First-principles data

orthorhombic AuCuZn2Si2 (space group #22) | AM05 | DOS within ~0.2 eV of EF 0.317 states/eV per atom
orthorhombic ordered Hf0.25Zr0.75O2 (space group #21), +1.5% isotropic strain within the (100) plane | DFT (PBE) | conduction-band effective mass 0.67 m0
rhombohedral NiPd (space group #166), with the lattice vectors of NiFe | LAK | DOS within ~0.2 eV of EF 0.888 states/eV per atom | mean magnitude of the group velocity on the Fermi surface 4.138 10⁵ m/s | electron spin polarization in an energy window around EF -63.98 % | maximum spin magnetic moment on a single atom 0.842 μB
trigonal Ge2Ga2O5 (space group #164) | rVV10 | calculated minimum direct energy gap 0.800 eV
Sr2ZrSnO6 (space group P4/m) | DFT (PBE) | calculated density 5.698 g/cm^3 | mean nearest-neighbour distance 2.199 angstrom | cell length a 5.780 angstrom | cell parameter along the c axis 4.198 angstrom | average distance from the Zr site to its 6 nearest neighbors 2.095 angstrom
tetragonal ordered AlAs0.5Sb0.5 (space group #115), -2% [110] uniaxial strain | DFT (PBE) | volume per atom 26.7 Å³/atom
NbW2CN2 (space group C2) | DFT (PBEsol) | volume per atom 10.3 Å³/atom
orthorhombic EuFe2Ni3P3 (space group #63) | PBE+U | maximum spin magnetic moment on a single atom 6.680 μB
cubic MgAg4Sn (space group #216) | DFT (PBE) | volume per atom 20.2 Å³/atom
orthorhombic BaSrZr2O6 (space group #38), -2.4% [001] uniaxial strain | DFT-LDA | orientationally averaged effective hole mass (harmonic average) 1.191 m0
BaNb4V2O16 (space group Amm2) | PBE+U | net magnetic moment μ 0.00 μ_B/atom
hexagonal TaWTiN3 (space group #189) | DFT (PBEsol) | calculated density 11.90 g/cm^3 | mean nearest-neighbour distance 2.047 angstrom | cell length a 5.098 angstrom | cell parameter along the c axis 5.636 angstrom
hexagonal HfCu3 (space group #194) | PET-OMat-S (machine-learned potential) | lowest q = 0 optical phonon frequency ν_opt (minus sign if imaginary) -52.92 cm^-1
ZrTaGe2 (space group Pmm2) | DFT (PBEsol) | calculated density 9.809 g/cm^3 | mean nearest-neighbour distance 2.774 angstrom | cell length a 3.049 angstrom | unit-cell parameter b 4.322 angstrom | cell parameter along the c axis 5.364 angstrom | average distance from the Zr site to its 12 nearest neighbors 2.949 angstrom
monoclinic Lu3AlO6 (space group #6) | LAK (remark: doubtful: it includes the strain energy of another functional's geometry) | E_f -3.38 eV/atom
simple cubic Si | GFN1-xTB (tight binding) | volume per atom 17.4 Å³/atom; vs experiment: Si (Fd-3m): volume = 20.02 Å³/atom (diffraction)
rhombohedral Mn2NiAuSb2 (space group #160) | PET-OMat-S (machine-learned potential) | shear modulus (VRH average) 28.60 GPa | VRH-averaged elastic modulus E 77.49 GPa | elastic constant C11 124.9 GPa | elastic constant C12 69.20 GPa | elastic constant C13 67.45 GPa | elastic constant C33 141.9 GPa
HfSc3N4 (space group Pm-3m) | DFT (r2SCAN) | DOS within ~0.2 eV of EF 0.141 states/eV per atom
orthorhombic MgAl3 (space group #65), -3% isotropic strain within the (001) plane | MEAM (force field) (remark: without LO-TO splitting) | highest-frequency Γ mode without LO–TO splitting 353 cm^-1
orthorhombic TaNb2C3 (space group #71), sheared by +1.5% between the [010] and [100] axes | r2SCAN+rVV10 | DOS within ~0.2 eV of EF 0.319 states/eV per atom
delta-VN | DFT (PBE) | volume per atom 8.7 Å³/atom; vs experiment: volume = 8.79 Å³/atom (diffraction)
cubic spinel Zn2GeO4 (space group Fd-3m) | DFT (PBE) | E_f -1.46 eV/atom
orthorhombic PdSi, -0.75% isotropic strain within the (001) plane | PET-OMAD-S (machine-learned potential) | volume per atom 14.4 Å³/atom; vs experiment: unstrained PdSi (Pnma): volume = 14.51 Å³/atom (diffraction)
hexagonal La2MoN2O2 (space group #187), 20 GPa | DFT (PBEsol) | dilatation ΔV/V -9.599 %
tetragonal TiSn3O8 (space group #121) | hybrid DFT (HSE06) | calculated VBM–CBM gap 3.37 eV
trigonal Y2GaAlN4 (space group #156) | PBE0@PBE | calculated minimum direct energy gap 3.642 eV
orthorhombic PbCaTi2O6 (space group #63) | MACE-MPA-0 (machine-learned potential) | E_f -2.85 eV/atom
monoclinic ordered Hg0.5Zn0.5S (space group #8) | DFT (r2SCAN) | d_min(Hg–first shell) 2.539 angstrom | largest Hg–ligand distance in the first coordination shell 2.574 angstrom
orthorhombic B3Sb2As (space group #44), (001) biaxial strain, ε∥ = +1.5%, ε⊥ = 0 | DFT (PBEsol) (remark: doubtful) | mean clamped-ion dielectric constant 11.31 | directionally averaged long-wavelength refractive index 3.364
TaV2MoSe6 (space group R3) | revTPSS (remark: doubtful: the average over energy may be far from the value at the Fermi level itself, and can even change the other way) | electron spin polarization in an energy window around EF 13.73 %
rutile-type BeF2 (space group P42/mnm) | DFT (PBE) | E_f -2.95 eV/atom; vs experiment: BeF2 (quartz type, P3121): formation enthalpy = -1026.8 kJ/mol (298 K)
monoclinic Mg2GeSiO6 (space group #9), +1.2% isotropic strain within the (010) plane | WC | calculated minimum direct energy gap 3.375 eV